Computed values

- HfZr(10-10) surface (space group R-3m), 6.4 Å film: PBE electronic DOS in a window of about ±0.2 eV centered on the Fermi energy 1.349 states/eV per atom
- aluminium tantalate(110) surface (space group C2/m), 3.6 Å film: PBE EA 3.13 eV
- Pt3Pd2 (space group R-3m): PBE electronic DOS in a window of about ±0.2 eV centered on the Fermi energy 1.783 states/eV per atom
- silicon(111) surface, 9.4 Å film, hydrogen-capped: rSCAN valence band maximum below the vacuum level 5.03 eV
- B2 YCu: PBE volume per atom 21.1 A^3/atom
- Ti3Co3Si2Ge (space group P-6): PBEsol formation energy per atom -0.80 eV per atom
- stannic oxide (space group P42/nmc): rigid-ion Morse (force field) maximum phonon frequency at Γ (simulation cell) 792.3 cm-1
- NiMg (space group Pm-3m): r2SCAN+rVV10 electronic DOS in a window of about ±0.2 eV centered on the Fermi energy 0.568 states/eV per atom, mean carrier speed at the Fermi energy 4.111 10⁵ m/s
- rock-salt TiN (space group Fm-3m), (001) surface, 14.9 Å film: rev-vdW-DF2 (remark: doubtful: it includes the strain energy of another functional's geometry) surface energy per unit area 1.72 J/m2
- 4H-germanium(0001) surface (space group P63/mmc), 13.4 Å film, hydrogen-capped: PBE E_surf with the bulk solid and H2 molecules as reference states 0.279 J/m2
- hafnia(100) surface (space group P42/nmc), 16.2 Å film: PBE surface energy per unit area 1.16 J/m2
- Sb4Se3Te3 (space group C2/m), (010) surface, 4.1 Å film: PBE valence band maximum below the vacuum level 5.00 eV
- tungsten telluride, two-dimensional structure: LDA EA 3.92 eV
- Ga2TeSe (space group R3m), two-dimensional structure, 2 layers: PBE+D3(BJ) computed minimum vertical band gap 0.945 eV; vs experimental value: GaTe0.5Se0.5 (alloy, monoclinic, C2/m): band gap = 1.8 eV (nanostructure, photoluminescence)
- B2 RuAl (space group Pm-3m), (110) surface, 6.3 Å film: PBEsol electronic DOS in a window of about ±0.2 eV centered on the Fermi energy 0.925 states/eV per atom
- PbSiGe2(11-20) surface (space group R3m), 8.3 Å film: PBEsol (remark: doubtful) electronic DOS in a window of about ±0.2 eV centered on the Fermi energy 0.221 states/eV per atom